At the optB88-vdW level, AgBr4Cu2K (I222, No. 23) shows a formation enthalpy of -0.87 eV atom⁻¹. According to PBEsol, AgBa2TlI6 (R3) (remark: without LO-TO splitting) has a highest Γ-point phonon frequency of 101 cm-1. According to SG4, SnSr4Te5 (I4/mmm, No. 139) has a theoretical minimum direct band gap of 0.788 eV. At the PBEsol level, GeInTe2 (R-3m, No. 166) (uniaxially strained by +0.5% along [1-100]) (remark: without LO-TO splitting) shows a highest Γ-point phonon frequency of 146 cm-1. According to PBEsol, Hf2GeN4 (I-42d) (+2.4% uniaxial strain along [001], other dimensions held) has a frequency of the lowest Γ-point optical mode (negative values denote imaginary frequencies) of 71.97 cm-1, a mean electronic dielectric constant ε∞ of 7.666, a polarization-averaged long-wavelength refractive index of 2.769 and a birefringence (ne − no) of 0.132. At the r²SCAN0 level, B2NP (Pmc21, No. 26) ((001) biaxial strain, ε∥ = +3.6%, ε⊥ = 0) shows a theoretical minimum direct band gap of 2.641 eV. According to HSE06, AlCaNbO6Sr (F-43m, No. 216) (remark: doubtful: the cell and its end members may not have kept one structure) has an alloy formation enthalpy from the Fm-3m parent compounds Sr2AlNbO6 and Ca2AlNbO6 of 3.034 meV/atom. At the PBEsol level, MgCdIn4O8 (F-43m) shows a conduction-band effective mass of 0.20 m_e. According to r2SCAN, LiPbPtY (F-43m, No. 216) (with the lattice vectors of LiYPtSn) has an avg. NN distance rNN of 2.903 angstrom and an avg. NN distance at the Pb site (8 neighbors) of 2.903 angstrom. At the r2SCAN level, AsIRa2 (R-3m, No. 166) (-3% axial strain along [11-20] at fixed cross-section) shows a static dielectric constant ε0 of 11.5. According to r²SCAN+SOC, rhombohedral Sb (R-3m) (+1.5% biaxial strain in the (10-10) plane) has a density of states within about 0.2 eV of the Fermi energy of 0.060 states/eV per atom. At the PBEsol+DMFT level, Cu4FeIn (F-43m, No. 216) (remark: not the ground state) shows a theoretical bandgap energy of 0.00 eV. According to r2SCAN, CGeSi10 (P3m1, No. 156) has a V/N of 18.7 A^3/atom. At the TASK level, C2CsS6Sc (R-3, No. 148) (remark: doubtful) shows a reciprocal of the direction-averaged inverse hole effective mass of 1.351 m_e. According to PBEsol+D3(BJ), LiO (lithium peroxide) (P42/mnm, No. 136) (-3% isotropic strain within the (001) plane) (remark: doubtful: it relaxed to a cell whose proportions differ from the given one's by over 8%) has an E(ε) − E(0) of 2.600 meV/atom and an avg. in-plane stress (+ = tension) of -1.591 GPa. At the HSE06 level, ordered Zr0.5Ti0.5CoCuIn (P-4m2, No. 115) (+0.8% isotropic strain within the (110) plane) shows a theoretical bandgap energy of 0.00 eV. At the r2SCAN level, tetragonal strontium hafnate (I4/mcm, No. 140) ((100) biaxial strain, ε∥ = +4.5%, ε⊥ = 0) shows an E(ε) − E(0) of 64.21 meV/atom and an avg. in-plane stress (+ = tension) of 14.97 GPa. According to r2SCAN, ordered CaAuAs0.5P0.5 (P3m1, No. 156) (remark: doubtful; without LO-TO splitting) has a highest Γ-point phonon frequency of 232 cm-1. At the r²SCAN+SOC level, ordered Sn0.25Si0.75 (P-6m2, No. 187) (with the lattice vectors of GeSi3) shows a theoretical bandgap energy of 0.00 eV. According to PET-OMat-S (machine-learned potential), HfLaMg6 (P4/mmm, No. 123) has an elastic tensor component C44 of 38.99 GPa, a polycrystalline Poisson's ratio ν (Hill average) of 0.236, a longitudinal sound velocity vl (polycrystalline) of 4.341 km/s, a speed of sound (shear waves, polycrystal) of 2.553 km/s and a Debye temperature from elastic wave velocities of 291.5 K. At the HSE12 level, CGeSi3Sn5 (Cm, No. 8) (-3% isotropic strain within the (001) plane) shows a V/N of 23.7 A^3/atom. At the PBEsol+DMFT level, MoVP (P-62m) shows a largest screened d-shell local moment in the paramagnetic phase of 0.193 μ_B, a maximum instantaneous local moment of a d shell of 1.832 μ_B and a mass enhancement factor of 1.182. At the HSE06 level, ordered Cd0.8Hg0.2Se0.2Te0.8 (I-4, No. 82) (uniaxially strained by +2.4% along [110]) (remark: without LO-TO splitting) shows a highest Γ-point phonon frequency of 168 cm-1. According to HSE06, La3LuS4 (Cmmm) (remark: doubtful: it includes the strain energy of another functional's geometry) has a formation enthalpy of -2.26 eV atom⁻¹. According to PET-OMat-S (machine-learned potential), Ca2SnZn (P4/mmm, No. 123) has a V/N of 27.0 A^3/atom. According to MACE-MPA-0 (machine-learned potential), ScPO4 (scandium phosphate) (Cmmm, No. 65) has a V/N of 9.7 A^3/atom. When ScPO4 (I41/amd) is measured, the volume is 10.50 Å³/atom (diffraction). According to r²SCAN+D3(BJ), ordered Hg0.25Zn0.75Te (Cm, No. 8) has a conduction-band effective mass of 0.09 m_e. According to r2SCAN, brownmillerite Sr2In2O5 (Ima2) (remark: without LO-TO splitting) has a highest Γ-point phonon frequency of 688 cm-1. According to r²SCAN+D3(BJ), PtTe (R-3m, No. 166) (-0.8% isotropic strain within the (0001) plane) (remark: without LO-TO splitting) has a highest Γ-point phonon frequency of 180 cm-1. Measurements on PtTe (R-3m) find a highest zone-centre phonon of 185.1 cm⁻¹ (film, Raman). At the TM level, ClFeKO6 (P312, No. 149) (remark: doubtful) shows a reciprocal of the direction-averaged inverse hole effective mass of 1.837 m_e. At the LDA level, BGa3P4 (P-4m2, No. 115) shows a formation enthalpy of -0.23 eV atom⁻¹. According to r2SCAN, NaSr2LaSe4 (P2/m) has a reciprocal of the direction-averaged inverse hole effective mass of 0.714 m_e.